First-principles data

PBE predicts that the (001) surface of RuO2 in P42/mnm (9.4 Å film) has a DOS within ~0.2 eV of E_F of 0.464 states/eV per atom. PET-OMAD-S (machine-learned potential) gives the (001) surface of rock-salt LaSe in Fm-3m (9.2 Å film) a surface energy per unit area of 0.45 J m⁻². PBE predicts that the (10-10) face of wurtzite CdSe in P63mc, #186 (11.4 Å thick film) has a surface energy per unit area of 0.24 J m⁻². HSE06@PBE gives trigonal CaZnO2 in P3m1, #156 a computed largest gap near E_F of 4.043 eV and a computed occupied-unoccupied gap of 4.043 eV. HSEsol gives RbZn4As3 in P4/mmm a computed largest gap near E_F of 0.651 eV and a computed occupied-unoccupied gap of 0.651 eV. In the lab, it shows a band gap of 0.58 eV (polycrystal, Arrhenius fit of intrinsic resistivity above 595 K). PBEsol predicts that a neutral copper-site vacancy in orthorhombic AgCuAl in Imm2, #44 (simulation box of 27 atoms) has a mean outward displacement of first-shell atoms from the defect site of -0.024 Å and a maximum atomic displacement in the host lattice of 0.240 Å. PBEsol predicts that a neutral Pb-on-Mg antisite in MgPbO2 in P4/nmm (32-atom cell) has a mean outward displacement of first-shell atoms from the defect site of 0.060 Å and a maximum atomic displacement in the host lattice of 0.471 Å. r2SCANh gives a substitutional copper impurity at the zinc site in tetragonal Mg2CdZnO4 in P4mm, #99 (on 1 of 4 sublattice sites) (remark: doubtful) a computed largest gap near E_F of 1.536 eV. WC gives InAlO3 in R32 (remark: doubtful) a hole effective mass m_h* harmonically averaged over directions of 1.748 m_e. r2SCAN+rVV10 gives neutral tin on the selenium site (site 3 of 3) in trigonal ordered SnS1.25Se0.75 in P3m1, #156 (36-atom host supercell, chemical potentials taken from the elemental phases) (remark: doubtful: it includes the strain energy of another functional's geometry) a formation energy E_f of 1.71 eV. PBE gives the (10-10) face of hexagonal FeSe in P63mc, #186 (10.1 Å thick film) (remark: not the ground state) a DOS within ~0.2 eV of E_F of 0.691 states/eV per atom, a DOS spin polarization near E_F of 5.16 % and a largest on-site spin moment of 2.398 μ_B. r2SCAN predicts that the (10-10) face of rhombohedral Cd3In in R-3m, #166 (5.8 Å thick film) has a DOS within ~0.2 eV of E_F of 0.371 states/eV per atom. LDA predicts that CoCl3 in P63/mcm (remark: doubtful: it includes the strain energy of another functional's geometry) has a formation energy of -0.83 eV atom⁻¹. HSEsol gives trigonal WMoS3Se in P3m1, #156 a computed largest gap near E_F of 1.242 eV and a computed occupied-unoccupied gap of 1.242 eV. WC predicts that the (11-20) face of rhombohedral PbMgSe2 in R-3m, #166 (4.1 Å thick film) has an E_vac − E_CBM of 3.09 eV. AM05 predicts that a neutral cadmium-site vacancy in trigonal CdZn2Te3 in P3m1, #156 (simulation box of 24 atoms) (remark: doubtful: the moment doesn't fit the electron count, so bands are partly filled on this k-mesh) has a M_tot per cell of 0.772 μ_B and a largest on-site spin moment of 0.147 μ_B. PBE predicts that the (010) surface of BiSb3Se2Te4 in Cm (6.3 Å film) has an E_vac − E_CBM of 4.25 eV. PBE gives Sb substituting for Mg (site 2 of 2) in Mg4GeSiO8 in P3m1 (1 in 8) an energy of substitution of 5.45 eV. PBEsol+D3(BJ) gives an isolated sheet of Sn3TeSe5 (remark: doubtful) an E_vac − E_CBM of 5.22 eV. PBEsol predicts that the (11-20) surface of In5PAs4 in R3m (6.4 Å film) has an E_vac − E_CBM of 4.58 eV. HSE06@PBE gives a neutral Al vacancy in a sheet of MgAl2H8 (44-atom cell) (remark: doubtful) an E_vac − E_CBM of 3.96 eV. PBE predicts that Ag substituting for Ti in TiNbRu2 in P4/mmm (under +1% of biaxial strain in the (001) plane, 12.5% Ag) (remark: doubtful) has a DOS within ~0.4 eV of E_F of 0.675 states/eV per atom. PET-OMat-S (machine-learned potential) predicts that monoclinic GeSnSi4N8 in Pm, #6 has a longitudinal wave speed c_L in a polycrystal of 8.174 km/s, a speed of sound (shear waves, polycrystal) of 4.432 km/s and a Debye temperature (elastic) of 645.5 K. optB88-vdW gives an isolated sheet of hexagonal BN in P-6m2, #187 (4 monolayers) (remark: doubtful) an E_vac − E_CBM of 1.65 eV. In the lab, BN (cubic, F-43m) shows an electron affinity of -0.3 eV. LDA gives the (001) face of orthorhombic CoNi2Si6 in Immm, #71 (11.3 Å thick film) (remark: doubtful: it includes the strain energy of another functional's geometry) a surface energy per unit area of 1.79 J m⁻². PET-MAD-S 1.6 (machine-learned potential) predicts that CdPb3Sn2S6 in Pm has a G_Hill of 20.58 GPa, a modulus of elasticity (Hill average) of 53.18 GPa, a largest normal-mode wavenumber at the simulation cell's Brillouin-zone center of 241.3 cm-1, an isotropic Poisson ratio (VRH) of 0.292, a longitudinal wave speed c_L in a polycrystal of 3.309 km/s and a speed of sound (shear waves, polycrystal) of 1.793 km/s. PBE predicts that tetragonal RbKCd2Cl6 in P4/mmm, #123 has a ρ of 3.216 g/cm³, a ⟨d_NN⟩ of 2.843 Å, an avg. distance from Rb to its 12 NNs of 3.727 Å and an avg. distance from K to its 12 NNs of 3.705 Å. PBEsol gives rock-salt SnSe in Fm-3m, #225 (remark: doubtful: the gap is so narrow that the bands may be crossed or inverted) a computed band gap E_g of 0.02 eV. Experiment gives SnSe (phase not stated) a band gap of 0.9 eV (indirect, bulk). r2SCAN predicts that a neutral copper-site vacancy (12-fold site) in hexagonal Cu2Cd5 in P63/mmc, #194 (supercell size: 28 atoms, chemical potential limit: Cd-rich) (remark: doubtful: it includes the strain energy of another functional's geometry) has a formation energy E_f of 0.45 eV. r2SCAN gives a neutral oxygen-site vacancy in t-HfO2 (simulation box of 24 atoms) a mean outward displacement of first-shell atoms from the defect site of -0.041 Å and a maximum atomic displacement in the host lattice of 0.075 Å. LDA gives a neutral sulfur-site vacancy in hexagonal WMoS2Te2 in P-6m2, #187 (simulation box of 24 atoms) (remark: doubtful) a M_tot per cell of 0.229 μ_B and a largest on-site spin moment of 0.055 μ_B. rSCAN predicts that a neutral gallium-site vacancy (site 4 of 5) in triclinic InGa5P6 in P1, #1 (simulation box of 24 atoms) (remark: doubtful) has a M_tot per cell of 0.447 μ_B and a largest on-site spin moment of 0.091 μ_B.